Calculated properties

- Sb4S5Se in Cm, sheet, 2 layers: GLLB-SC calculated smallest direct gap 0.800 eV
- SnPtS2Se2 in Pm, 2D sheet, 2 layers: DFT (LDA) calculated smallest direct gap 1.002 eV
- AlN, (11-20) film, about 8 Å thick, with Sc for the outermost Al: DFT-PBE calculated smallest direct gap 1.948 eV
- PbCdI4 in P2/m, 2D sheet, 2 layers: PBE+D3(BJ) calculated smallest direct gap 2.464 eV
- 2H-GaCuO2 in P63/mmc, (10-10) surface, 10.5 Å film: HSE06+D3(BJ) calculated smallest direct gap 2.505 eV [experiment: bulk GaCuO2 (Pna21): band gap 1.47 eV (powder, diffuse reflectance absorption edge)]
- GaAlN2 in R-3m: hybrid DFT (HSE06) calculated smallest direct gap 3.958 eV
- (100) matlockite-type BaFI surface, 11.5 Å film: HSE06@PBE calculated smallest direct gap 4.518 eV
- 3R-WS2 in R3m, sheet, 3 layers: HSE06@PBE calculated smallest direct gap 2.261 eV [experiment: bulk WS2 (3R, R3m): smallest direct gap 2.06 eV (77 K, A exciton transition energy, exciton binding not added)]
- SnBiSbTe4 in R3m, 2D sheet, 1 layer: HSE06@PBE calculated smallest direct gap 1.074 eV
- Al2SeS in Pmn21: PBE0@PBE calculated smallest direct gap 3.118 eV
- AlPO4 in P21, (001) surface, 9.0 Å film: hybrid DFT (HSE06) calculated smallest direct gap 5.519 eV
- (010) Sc4AlN5 surface in Immm, 8.9 Å film: DFT-PBEsol calculated smallest direct gap 0.280 eV
- (100) Ga6P3Sb2As surface in C2, 18.4 Å film: HSE06@PBE calculated smallest direct gap 1.308 eV
- greenockite (cadmium sulfide), (10-10)-oriented surface, 7.1 Å film: HSE06@PBE calculated smallest direct gap 2.486 eV [experiment: bulk CdS (hexagonal, P63mc): band gap 2.42 eV]
- (010) SnGeSb2Te5 surface in Cm, 12.4 Å film: hybrid DFT (HSE06) calculated smallest direct gap 0.797 eV
- MoSSe in Cm, 2D sheet, 4 layers: r²SCAN+D3(BJ) calculated smallest direct gap 1.533 eV
- GaN in R-3m, (11-20) surface, 6.3 Å film: PBE+D3(BJ) calculated smallest direct gap 0.661 eV [experiment: bulk GaN (P63mc): band gap 3.42 eV (direct)]
- Hg2P3Cl in C2/c, (001) surface, 7.5 Å film: PBE+D3 (remark: doubtful: the gap is so narrow that the bands may be crossed or inverted) calculated smallest direct gap 0.120 eV
- Zn5Se2Te3 in R3m: PBEsol+U calculated smallest direct gap 0.849 eV
- (11-20) zinc germanium nitride surface in R3m, 9.5 Å film: DFT (LDA) calculated smallest direct gap 0.370 eV [experiment: bulk ZnGeN2 (orthorhombic, Pna21): band gap 3.3 eV]
- (10-10) wurtzite magnesium oxide surface in P63mc, 5.7 Å film: hybrid DFT (HSE06) calculated smallest direct gap 4.509 eV [experiment: bulk MgO (magnesia, Fm-3m): band gap 7.8 eV]
- BN in F-43m, (110) surface, 3.8 Å film: non-SCC DFTB+LJ (tight binding) calculated smallest direct gap 3.336 eV [experiment: BN (hexagonal (h-BN), P63/mmc): smallest direct gap 6.4 eV (film, 300 K, photocurrent spectroscopy)]
- (11-20) HgZnS2 surface in P3m1, 7.9 Å film: DFT-PBE calculated smallest direct gap 1.548 eV
- LiCuHf2Se5 in Cmcm: DFT (LDA) calculated smallest direct gap 0.294 eV
- WMoSe3Te in C2/m, sheet, 2 layers: PBE+D3(BJ) calculated smallest direct gap 1.188 eV
- InAlN2 in I-42d, (110) surface, 6.7 Å film: DFT-PBEsol calculated smallest direct gap 1.223 eV [experiment: Al0.5In0.5N (alloy, wurtzite, P63mc): optical gap 2.56 eV (film, sputtered on sapphire, degenerate n-type 10^20-10^21 cm-3, Burstein-Moss shifted)]
- (010) GaAl3N4 surface in Cm, 6.3 Å film: HSE06@PBE calculated smallest direct gap 3.729 eV [experiment: GaAl3N4 (alloy, P63mc): band gap 5.2 eV (film, doped, 295 K, photoluminescence)]
- Ge2Sc2Se5 in P-3m1: rev-vdW-DF2 calculated smallest direct gap 0.777 eV
- Mo2SeS3 in Cm: PBE0@PBE calculated smallest direct gap 2.594 eV
- galena (lead sulfide) in Fm-3m, (001)-oriented surface, 11.8 Å film: WC calculated smallest direct gap 1.205 eV [experiment: bulk PbS (rocksalt, Fm-3m): smallest direct gap 0.41 eV (300 K)]
- ilmenite-type lithium niobate: HSE06@PBE calculated smallest direct gap 5.910 eV [experiment: LiNbO3 (R3c): smallest direct gap 4.0 eV (single crystal, 298 K, direct transition)]
- In3GaTe2Se2 in C2: hybrid DFT (HSE06) calculated smallest direct gap 0.720 eV